First-principles data

Al2Fe5MnNb4 (Amm2); DFT (PBEsol); average volume per atom 13 Å³/atom
Ni3Fe (Fmmm); DFT (r2SCAN); average volume per atom 11 Å³/atom [measured: Ni3Fe (Pm-3m): volume 11.14 Å³/atom (diffraction)]
W2S3Se (P2/m); r²SCAN+D3(BJ); average volume per atom 19 Å³/atom
BeOsSi (I4mm); PET-OMat-S+D3(BJ) (machine-learned potential); average volume per atom 11 Å³/atom
PbCl2F (I4/mmm); DFT (r2SCAN); average volume per atom 32 Å³/atom
Fr2PdSb (Amm2); PET-MAD-S 1.6 (machine-learned potential); average volume per atom 41 Å³/atom
orthorhombic lanthanum titanium trioxide; r²SCAN+D3(BJ)-ATM; average volume per atom 12 Å³/atom [measured: volume 12.52 Å³/atom (diffraction)]
Mo3W5N8 (C2/m); DFT (PBEsol); average volume per atom 10 Å³/atom